DFT results

r2SCAN+D4 gives La$_{5}$As$_{4}$S (I4/mmm, no. 139) an average volume per atom of 28.7 Å³/atom. r2SCAN+rVV10 gives Pd$_{2}$CoCuIn$_{8}$ (I4/mmm, no. 139) an average volume per atom of 20.6 Å³/atom. DFT (PBEsol) predicts that Ag3BiO4 (P-43n) has an average volume per atom of 14.1 Å³/atom. DFT (PBEsol) predicts that Bi$_{4}$Te$_{3}$ (C2/m, no. 12) has an average volume per atom of 33.8 Å³/atom. As measured, Bi4Te3 (R-3m) has a volume of 34.22 Å³/atom (diffraction). PET-OMat-S (machine-learned potential) predicts that SrMgAgAl$_{2}$ (Imm2, no. 44) has an average volume per atom of 23.7 Å³/atom. DFT (PBEsol) predicts that SnS$_{2}$ (Fd-3m, no. 227) has an average volume per atom of 23.1 Å³/atom. r2SCAN meta-GGA predicts that Fe$_{2}$Ir$_{5}$Ni$_{2}$ (C2/m, no. 12) (remark: not the ground state) has an average volume per atom of 13.2 Å³/atom. SevenNet-l3i5 (machine-learned potential) predicts that ScNi$_{2}$Ge$_{2}$ (I4/mmm, no. 139) has an average volume per atom of 15.1 Å³/atom. r2SCAN meta-GGA predicts that K2Sn3Te5 (C2/m) has an average volume per atom of 37.8 Å³/atom. PET-OMat-S+D3(BJ) (machine-learned potential) predicts that Sb$_{3}$As$_{5}$Se$_{12}$ (Pm, no. 6) has an average volume per atom of 25.0 Å³/atom. DFT (PBEsol) gives BaAl$_{2}$S$_{4}$ (Cccm, no. 66) an average volume per atom of 25.0 Å³/atom. r2SCAN+D3(BJ) gives LaTe2S (Cmcm) an average volume per atom of 28.6 Å³/atom. HSE06 hybrid DFT gives Ca$_{4}$Ag$_{16}$BiSb$_{3}$ (P-43m, no. 215) an average volume per atom of 21.5 Å³/atom. HSE06 hybrid DFT predicts that Ag$_{2}$Au$_{6}$Al (Immm, no. 71) has an average volume per atom of 17.2 Å³/atom. r2SCAN+rVV10 predicts that SnTe (Pnma, no. 62) has an average volume per atom of 32.3 Å³/atom. In experiments on SnTe (Fm-3m), the volume is 31.55 Å³/atom (diffraction). r2SCAN meta-GGA gives BaCaMn$_{4}$Bi$_{4}$ (Pm, no. 6) (remark: not the ground state) an average volume per atom of 28.1 Å³/atom. SevenNet-l3i5 (machine-learned potential) predicts that YTiCu$_{3}$Pd$_{3}$ (Pm, no. 6) has an average volume per atom of 15.7 Å³/atom. r2SCAN meta-GGA gives Fr$_{2}$MoOCl$_{5}$ (I4mm, no. 107) an average volume per atom of 31.8 Å³/atom. r2SCAN meta-GGA gives Sc$_{3}$As$_{2}$Se (C2/c, no. 15) an average volume per atom of 20.5 Å³/atom. r2SCAN meta-GGA gives Cs$_{2}$NaMnH$_{6}$ (P-3m1, no. 164) an average volume per atom of 18.9 Å³/atom. r2SCAN meta-GGA gives HfZr$_{5}$B$_{3}$N$_{2}$ (Cm, no. 8) an average volume per atom of 14.7 Å³/atom. DFT (PBEsol) gives Ta$_{2}$PtAl$_{3}$ (P6$_{3}$/mmc, no. 194) an average volume per atom of 15.3 Å³/atom. r2SCAN meta-GGA gives Sr$_{4}$Cu$_{3}$NiGe$_{2}$Si$_{2}$ (Fmm2, no. 42) an average volume per atom of 21.9 Å³/atom. MACE-MPA-0 (machine-learned potential) gives AgAuAl (Fmm2, no. 42) an average volume per atom of 16.9 Å³/atom. MACE-MPA-0+D3(BJ) (machine-learned potential) gives Hg2SnGeAs4 (I-4) an average volume per atom of 27.0 Å³/atom. HSE06 hybrid DFT gives Pb3S2I2 (C2/m) an average volume per atom of 36.2 Å³/atom. r2SCAN meta-GGA gives Ti$_{6}$Si$_{3}$N$_{2}$ (C2/m, no. 12) an average volume per atom of 13.8 Å³/atom. rigid-ion Morse (force field) gives ZnSnGeO5 (C2/c, no. 15) an average volume per atom of 13.0 Å³/atom. PET-OMat-S (machine-learned potential) gives HfTaWSn (Pm) an average volume per atom of 19.6 Å³/atom. PET-OMAD-S (machine-learned potential) gives Pt$_{2}$Cu$_{3}$ (P4$_{2}$/m, no. 84) an average volume per atom of 12.9 Å³/atom. r2SCAN+D3(BJ)-ATM predicts that Ba2Au6Tl5In (Pm) has an average volume per atom of 25.6 Å³/atom. MACE-MPA-0 (machine-learned potential) gives Cr$_{3}$CoB$_{2}$ (Fmm2, no. 42) an average volume per atom of 9.1 Å³/atom.